According to SevenNet-l3i5 (machine-learned potential), ScTaS2 (space group P-3m1) has an elastic stiffness c44 of 91.04 GPa, a ν_VRH of 0.267, a vL (polycrystal) of 5.479 km/s, a vt (polycrystal) of 3.090 km/s and a Debye temperature from elastic wave velocities of 403.0 K.
At the GLLB-SC level, tetragonal ZrPbO3 (space group P4mm, No. 99) shows a calculated band-gap energy of 4.20 eV.
According to GGA-PBE, hexagonal NiZr (space group P-6m2, No. 187) (at 7.5 GPa) has a volume per atom of 16.9 A^3/atom. In experiments on NiZr (Cmcm) at ambient pressure, the volume is 16.65 Å³/atom (diffraction).
According to GGA-PBEsol, Hg3P2 (space group Pn-3m) (remark: without LO-TO splitting) has an ω_max(Γ) of 223 1/cm.
According to GGA-PBEsol, tetragonal Ga2CdO4 (space group I-4, No. 82) has a mass density of 5.244 g/cm³, a mean nearest-neighbour distance of 1.895 Å, a unit-cell parameter a of 4.909 Å, a unit-cell edge length c of 8.300 Å and an average nearest-neighbor distance at the 3-coordinate O site of 1.964 Å. In the lab, Ga2CdO4 (spinel, Fd-3m) shows a density of 6.62 g/cm³ (X-ray density).
At the GGA-PBEsol level, orthorhombic NbVS4 (space group Cmmm, No. 65) (at 2 GPa) shows a volume per atom of 17.9 A^3/atom.
At the GGA-PBE level, cubic MnRbF3 (remark: not the ground state) shows a mass density of 4.124 g/cm³, a mean nearest-neighbour distance of 2.328 Å, a unit-cell parameter a of 4.300 Å and an average nearest-neighbor distance at the 12-coordinate Rb site of 3.040 Å. In the lab, it shows a density of 4.3 g/cm³ (298 K, X-ray density) and a = 4.25 Å.
At the EAM (force field) level, Fe2CoPt2Ni3 (space group Pmm2) shows a compression modulus of 181 GPa.
According to r2SCAN meta-GGA, a free-standing 2D crystal of ordered W0.5Mo0.5Te2 (-1.6% biaxial strain in its plane) has a VBM depth below vacuum of 4.89 eV.
According to GW (G₀W₀@PBE), orthorhombic Zn2CdCaO4 (space group Amm2, No. 38) (+1.5% biaxial strain in the (010) plane) has a calculated band-gap energy of 1.65 eV.
According to GGA-PBE, monoclinic AlCr2NbP4 (space group Pm, No. 6) (at 6 GPa) has a mean density of states in a window of roughly ±0.2 eV centred on EF of 0.294 states/eV per atom, a spin polarisation near the Fermi level of 56.79 % and a largest on-site spin moment of 2.841 μB.
At the GGA-PBE level, SrRuO3 (space group C2/m) shows a volume per atom of 13.1 A^3/atom. Measurements on SrRuO3 (Pnma) find a volume of 12.08 Å³/atom (diffraction).